Simulation summary

[DFT-r2SCAN] TlUVO6 [C2]: volume = 18.5 Å³/atom
[DFT-r2SCAN] YCo2 [P6/mmm]: volume = 17.6 Å³/atom; vs experiment: YCo2 (Fd-3m): volume 15.65 Å³/atom (diffraction)
[DFT-r2SCAN] Zr6C5 [P3_112]: volume = 14.3 Å³/atom
[DFT-r2SCAN] La2Co3As4 [P-4m2]: volume = 18.6 Å³/atom